Compound, Symmetry, Case, Functional, Remark, Result, lab value
As1 Ba1 Cu1, P-6m2, -, DFT-r2SCAN, -, ΔEf -0.91 eV per atom, -
Mg2Sc2MoWO8, C2/m, -, PET-OMat-S (machine-learned potential), not the ground state; doubtful: it relaxed to a cell whose proportions differ from the given one's by over 8%, average volume per atom 12.5 Å³/atom, -
palmierite-type Ba3Nb2O8, R-3m, "-3% biaxial strain parallel to (10-10), zero out-of-plane strain", DSH, -, calculated bandgap energy 7.70 eV, -
Ba2 Hf1 O6 Zr1, Fm-3m, -, DFT-r2SCAN, -, average volume per atom 14.7 Å³/atom, -
Ir4 P4 Se3 Te1, R3, -, r2SCAN+SOC, doubtful: it includes the strain energy of another functional's geometry, ΔEf -0.66 eV per atom, -
Cl6 Na2 Pb1 Sr1, R3, -, WC, -, ΔEf -1.93 eV per atom, -
Bi2 Cs2 Mg1 Sr1, P-4m2, -, DFT-HSE06, -, lowest zone-centre optic mode frequency (negative when imaginary) 38.90 1/cm, -
Cd1 Pb4 S1 Te4, R3m, -, DFT-PBEsol, doubtful, total (electronic + ionic) dielectric constant 128.4, -
Cd1 Mg2 O4 Zn1, Pmmm, -, GW (G0W0 from r2SCAN), -, calculated lowest direct bandgap 2.879 eV, -
Br1 Cl2 Cs1 Hg1, P2_1/m, -, DFT-PBEsol, -, θD from elastic constants 80.74 K, -
Mg4SnSSe4, R3m, -, PET-MAD-S 1.6 (machine-learned potential), -, ΔEf -1.26 eV per atom, -
Cl2 F2 K1 Ti1, P4/mmm, -, PET-OMat-S (machine-learned potential), -, lowest zone-centre optic mode frequency (negative when imaginary) 76.83 1/cm, -
B2 Fe2 Tb1, I4/mmm, -, DFT-PBEsol, -, average volume per atom 11.6 Å³/atom, -
Mn1 Se1, Cmc2_1, -, DFT-r2SCAN, -, average volume per atom 25.0 Å³/atom, Mn1 Se1 (P63mc): volume 24.70 Å³/atom (diffraction)
ZnB2O4, Cccm, -, DFT-r2SCAN, -, ΔEf -2.09 eV per atom, -
kesterite-type Ag2ZnGeS4, -, -, PET-MAD-S 1.6 (machine-learned potential), -, average volume per atom 21.5 Å³/atom, -
ZrPtCu2, P4/mmm, -, DFT-PBEsol, -, bulk modulus B0 165 GPa, -
CdI2-type SnSe2, -, [11-20] axis strained uniaxially by +4.5%, r2SCAN+D3(BJ), -, average volume per atom 26.7 Å³/atom, unstrained SnSe2 (P-3m1): volume 25.73 Å³/atom (diffraction)
Hf2ZrC, C2/m, -, HISS, -, electronic density of states near the Fermi level (within about 0.4 eV) 0.590 states/eV per atom; maximum phonon frequency at Γ (simulation cell) 621.1 1/cm; energy relative to the composition-weighted average of Zr3C and Hf3C in their Immm forms 15.50 meV/atom, -
Na1 Sc1 Te2, P-3m1, -, GW (G0W0 from r2SCAN), -, calculated bandgap energy 1.96 eV, "Na1 Sc1 Te2 (R-3m): band gap 1.2 eV (powder, optical absorption)"
Cd1 Mg1 S4 Zn2, Amm2, -, DFT-HSE06, -, calculated lowest direct bandgap 3.036 eV, -
Cd1 O3 Pb1, R-3, -, DFT-PBEsol, -, average volume per atom 13.9 Å³/atom, -
Hf1 Pb1 Se3 Te1, P3m1, +1.6% biaxial strain parallel to (0001), SCAN+rVV10, -, average volume per atom 28.4 Å³/atom, -
Hg3 Ni2 Zr1, P6/mmm, -, HSE03, -, average volume per atom 18.4 Å³/atom, -
BeO, P42/mnm, -, WC, -, calculated lowest direct bandgap 7.164 eV, BeO (P63mc): band gap 10.4 eV
Mn2CoZn, P4mm, "+1.5% biaxial strain in the (100) plane, other dimensions held", DFT-PBEsol, -, lowest zone-centre optic mode frequency (negative when imaginary) 155.8 1/cm, -
Al2 B1 Ga1 N4, I-4, -, DD-RSH-CAM, -, calculated bandgap energy 5.00 eV, -
Cu1 Ru2, P-6m2, -, DFT (LDA), -, electronic density of states near the Fermi level (within about 0.2 eV) 0.884 states/eV per atom; maximum spin magnetic moment on a single atom 0.000 Bohr magnetons, -
Ca3In2Al, P4/mmm, -, DFT-PBEsol, -, electronic density of states near the Fermi level (within about 0.2 eV) 0.480 states/eV per atom; Hill-averaged shear modulus GH 22.58 GPa; Young's modulus E in the Hill approximation 56.87 GPa; elastic stiffness c11 49.37 GPa; elastic stiffness c12 33.05 GPa; elastic stiffness c13 34.80 GPa, -
Ge1 Hf1 O4, Cmmm, -, DFT-PBEsol, -, bulk modulus B0 228 GPa, Ge1 Hf1 O4 (I41/a): bulk modulus 242 GPa (high-pressure angle-dispersive powder X-ray diffraction)
CdSiBi2, I-42d, -1% uniaxial strain along [100], DFT-r2SCAN, -, ΔE vs. the undeformed cell 0.360 meV/atom; uniaxial stress σ (positive in tension) -0.339 GPa, -
Co1 Cu2 O4 Pb1, P4/mmm, -, DFT-PBEsol, -, calculated bandgap energy 0.00 eV, -